We ran r2SCAN on GaAlS2Se (space group Cm) (+0.5% biaxial strain in the (100) plane) and found that its volume is 23.3 A^3/atom.
We ran PET-MAD-S 1.6+D3(BJ) (machine-learned potential) on MgCd<sub>2</sub>HgTe<sub>4</sub> (space group P3m1, trigonal) and found that its volume is 34.3 A^3/atom.
When KAlSiO<sub>4</sub> (space group I-4, tetragonal) (ε<sub>biax</sub> = +3.6% in the (110) plane) is calculated with r2SCAN, the volume is 16.1 A^3/atom. As measured, unstrained KAlSiO4 (P63) has a volume of 14.32 Å³/atom (diffraction).
When BaVN3 (space group Cmcm) is calculated with r2SCAN, the volume is 15.6 A^3/atom.